1. VSSe in P-6m2, -2% biaxial strain in the (0001) plane: PBE+D3(BJ) mean atomic volume 17 Å3/atom
2. cubic ordered Si0.5Sn0.5 in F-43m: TPSS calculated lowest direct band-gap energy E_dir 0.824 eV
3. MoSeTe in P-6m2, P-6m2 order with 7% unlike pairs: LDA (remark: doubtful: the gap is so narrow that the bands may be inverted) average electron effective mass 0.64 m_0
4. orthorhombic PdNiAg2 in Pmmm: r2SCAN magnetic moment 0.2 μB per atom
5. rhombohedral Hf2V2N3 in R3m: MACE-MPA-0 (machine-learned potential) C44 75.30 GPa, Poisson's ratio from the Hill-averaged bulk and shear moduli 0.317, longitudinal sound velocity vl (polycrystalline) 5.831 km s⁻¹, vt (polycrystal) 3.016 km s⁻¹, Debye temperature ΘD from the average sound velocity 447.7 K
6. Zr2CSn MAX phase in P6_3/mmc, (0001) biaxial strain, ε = +0.75%: SevenNet-0 (machine-learned potential) mean atomic volume 18 Å3/atom
7. monoclinic Na6ZnSn2 in C2/m, -2.4% (010) biaxial strain, out-of-plane dimension fixed: r2SCAN total energy per atom referenced to zero strain 5.214 meV atom⁻¹, average in-plane stress (σxx + σyy)/2 (tensile > 0) -1.222 GPa
8. tetragonal Cu3Bi3Sn2 in P4mm: r2SCAN density 9.641 g/cm^3, mean distance to the closest neighbouring atom 2.935 Å, lattice parameter a 3.395 Å, unit-cell parameter c 15.76 Å, Bi-site bond distance averaged over the first neighbor shell 3.348 Å
9. trigonal NbMo2CN2 in P3m1, shear strain of +3% between the [0001] and [11-20] directions: PBE mean density of states in a window of roughly ±0.2 eV centred on EF 0.327 states/eV per atom, total energy per atom referenced to zero strain 5.110 meV atom⁻¹, τ_shear 5.239 GPa
10. Si3GeO8 in Cmmm: PBEsol density 4.790 g/cm^3, mean distance to the closest neighbouring atom 1.781 Å, lattice parameter a 5.988 Å, b lattice parameter 6.035 Å, unit-cell parameter c 5.465 Å, average distance from the Si site to its 6 nearest neighbors 1.791 Å
11. orthorhombic Sr2Au2SiGe in Pmm2: PET-OMat-S (machine-learned potential) (remark: without LO-TO splitting) maximum zone-center phonon frequency (no LO-TO splitting) 289 1/cm
12. simple cubic Bi: PBE+D3(BJ) mean density of states in a window of roughly ±0.2 eV centred on EF 0.536 states/eV per atom, avg. Fermi velocity vF 17.11 10⁵ m/s
13. wurtzite Si0.5Ge0.5: PBE lattice parameter a 3.944 Å, unit-cell parameter c 6.509 Å, density 3.815 g/cm^3, mean distance to the closest neighbouring atom 2.419 Å, shortest Si nearest-neighbour distance 2.419 Å, maximum first-shell bond length around silicon 2.436 Å
14. CuAu-ordered GaAs0.5Sb0.5: RPBE+D3 heat of formation -0.2 eV/atom
15. high-temperature clinoenstatite (MgSiO3), -2% [010] uniaxial strain: PBEsol calculated lowest direct band-gap energy E_dir 4.759 eV [experiment: unstrained MgSiO3 (enstatite, Pbca): band gap = 8.8 eV (300 K, normal-incidence specular reflectance)]
16. NiPt in R-3m: PBE magnetic moment 0.5 μB per atom [experiment: Ni0.5Pt0.5 (alloy, Fm-3m): saturation moment per atom = 0.22 μB (average moment per atom)]
17. tetragonal K2PtH4 in I4/mmm, -0.8% [100] uniaxial strain: PET-OMat-S (machine-learned potential) mean atomic volume 19 Å3/atom
18. triclinic Na4SnO4 in P-1, -2% [001] uniaxial strain: PBE (remark: doubtful) directionally averaged hole effective mass (harmonic mean) 7.779 m_0
19. orthorhombic RhCo11 in Pmm2, under 15 GPa: PBEsol maximum first-shell bond length around cobalt 2.478 Å, relative volume variation -5.386 %
20. monoclinic Mn2AlSb in P2_1, (100) biaxial strain, ε = +1.6%: PET-OMat-S (machine-learned potential) mean atomic volume 16 Å3/atom
21. LiFeP2O7 in P21, +1.5% biaxial strain in the (001) plane: PBEsol lattice parameter a 4.933 Å, b lattice parameter 8.235 Å, unit-cell parameter c 6.921 Å, density 2.955 g/cm^3, mean distance to the closest neighbouring atom 1.609 Å, shortest O nearest-neighbour distance 1.518 Å [experiment: LiFeP2O7 (P21): a = 4.823, b = 8.081, c = 6.942 Å (powder, diffraction, on the paper's own axes)]
22. trigonal Al3PAs2 in P3m1: PBE mean atomic volume 23 Å3/atom
23. orthorhombic NaLiMn2S4 in Pmm2, (001) biaxial strain, ε = +1%: PBE (remark: not the ground state) mean atomic volume 18 Å3/atom
24. ZrTiO4 in C2/m: PBEsol mean atomic volume 13 Å3/atom
25. GaSb, two-dimensional crystal: PBE+D3(BJ) (remark: doubtful) E_vac − EF 5.0 eV
26. hexagonal MoSSe in P-6m2: GW (G0W0 from PBE) (remark: doubtful) calculated band gap Eg 1.0 eV [experiment: MoSSe (P3m1): band gap = 1.96 eV (film, 1 layer, 13 K, scanning tunnelling spectroscopy)]
27. hexagonal NbMo2TaS8 in P-6m2: PBE+D3(BJ) (remark: doubtful) mean density of states in a window of roughly ±0.4 eV centred on EF 0.344 states/eV per atom
28. 3C-SiC in F-43m, +0.75% biaxial strain in the (110) plane: PBEsol mean clamped-ion dielectric constant 7.147, directionally averaged long-wavelength refractive index 2.673 [experiment: unstrained SiC (3C, F-43m): electronic permittivity = 6.52 (300 K); unstrained SiC (cubic, F-43m): refractive index = 2.65 (at 589 nm)]
29. tetragonal perovskite PbTiO3, (001) biaxial strain, ε = +0.5%: PBE (remark: doubtful: it relaxed to a cell whose proportions differ from the given one's by over 8%) directionally averaged hole effective mass (harmonic mean) 0.596 m_0, total energy per atom referenced to zero strain 0.356 meV atom⁻¹, average in-plane stress (σxx + σyy)/2 (tensile > 0) 0.787 GPa
30. rhombohedral ordered Si3.5Ge1.5C2 in R3m, under 3 GPa: rev-vdW-DF2 lattice parameter a 3.023 Å, unit-cell parameter c 74.07 Å, density 3.932 g/cm^3, mean distance to the closest neighbouring atom 2.063 Å, shortest C nearest-neighbour distance 1.850 Å, maximum first-shell bond length around carbon 1.911 Å
31. RuRhCo2 in P3m1: revPBE magnetic moment 0.8 μB per atom
32. α-cristobalite SiO2 in P4_12_12, +2% [110] uniaxial strain: PBEsol directionally averaged hole effective mass (harmonic mean) 1.691 m_0, total energy per atom referenced to zero strain 0.540 meV atom⁻¹, uniaxial stress (tension positive) 1.040 GPa